First-principles data

rock salt magnesium sulfide by DFT (r2SCAN) => cell volume per atom 17.7 Å^3/atom; vs experimental value: volume 17.61 Å³/atom (diffraction)
Bi₂InNa (space group P4/mmm) by r2SCAN+rVV10 => magnetization M 0.00 μ_B/atom
Hf₄CaN₅ (space group R3̄m) by DFT (r2SCAN) => cell volume per atom 12.1 Å^3/atom
zinc germanium nitride (space group I4̄2d) by an optimally tuned hybrid with spin-orbit coupling => computed energy band gap 3.22 eV; vs experimental value: ZnGeN2 (Pna21): band gap 3.4 eV (vapor-liquid-solid grown, photoluminescence)